With r²SCAN, we obtain for Heusler Rh2MnGe a net moment of 1.25 μB per atom. As measured, Rh2MnGe (Fm-3m) has a saturation moment per atom of 1.07 μB (L2_1).
With r2SCANh, we obtain for Eu2W3O12 (europium(III) tungstate) (space group C2/c) a net moment of 0.71 μB per atom.
Calculations on Rh2Si (space group Pnma) with GGA-PBE yield a net moment of 0.00 μB per atom.
With revPBE+D3, we obtain for manganese germanium diphosphide chalcopyrite (remark: D3 may have made this false; in its own antiferromagnetic order) a net moment of 0.00 μB per atom.
Calculations on Pd2Si (palladium silicide) (space group P-62m) with vdW-DF3-opt2 yield a net moment of 0.00 μB per atom.
With r2SCAN0, we obtain for iseite (Mn2Mo3O8) a net moment of 0.00 μB per atom.
Calculations on BaFeSi4O10 (space group P4/ncc) with r2SCAN+rVV10 (remark: in its own antiferromagnetic order) yield a net moment of 0.00 μB per atom.
With r2SCANh, we obtain for B2 YRh (space group Pm-3m) a net moment of 0.07 μB per atom.
Calculations on K2Mn(SO4)2·2H2O (space group P-1) with revPBE (remark: it relaxed far from the starting structure; in its own antiferromagnetic order) yield a net moment of 0.00 μB per atom.
With HSE06+D3, we obtain for C14 TiCr2 (space group P6_3/mmc) a net moment of 0.06 μB per atom.
With BLYP, we obtain for gamma′-Fe4N (space group Pm-3m) a net moment of 2.01 μB per atom. Measurements on it find a saturation moment per atom of 1.77 μB (γ′, antiperovskite, 0 K).
With revPBE+D3, we obtain for T′-Nd2CuO4 (space group I4/mmm) (remark: in its own antiferromagnetic order; 4f moments left out) a net moment of 0.00 μB per atom.
Calculations on spinel mercury chromium sulfide with HSE yield a net moment of 0.86 μB per atom. In the lab, HgCr2S4 (Fd-3m) shows a saturation moment per atom of 0.757 μB (spinel, 4 K).
With GGA-PBEsol, we obtain for NaCeP2Se6 (space group P21/c) a net moment of 0.10 μB per atom.
Calculations on CrF2 (chromium(II) fluoride) (space group P2_1/c) with r2SCAN0 (remark: in its own antiferromagnetic order) yield a net moment of 0.00 μB per atom.
With vdW-DF3-opt2, we obtain for YNi2B2C (yttrium nickel borocarbide) (space group I4/mmm) a net moment of 0.00 μB per atom.
With revPBE+D3, we obtain for W5Si3-type Cr5Si3 a net moment of 0.00 μB per atom.
Calculations on Pb2MnO4 (space group P-421c) with r2SCAN0 (remark: in its own antiferromagnetic order) yield a net moment of 0.00 μB per atom.
With rVV10, we obtain for C40 TaSi2 (space group P6422) a net moment of 0.00 μB per atom.
Calculations on hexagonal Laves phase YOs2 with revPBE yield a net moment of 0.00 μB per atom.
With optB88-vdW, we obtain for rock-salt VN (space group Fm-3m) a net moment of 0.00 μB per atom.
With revPBE, we obtain for CdI2-type vanadium(II) chloride (space group P-3m1) (remark: it relaxed far from the starting structure; in its own antiferromagnetic order) a net moment of 0.00 μB per atom.
Calculations on full-Heusler Ni2MnSn with HSE yield a net moment of 1.19 μB per atom. When Ni2MnSn (Fm-3m) is measured, the saturation moment per atom is 1.012 μB (saturation magnetisation).
With LAK, we obtain for MgNi3C (space group Pm-3m) a net moment of 0.07 μB per atom.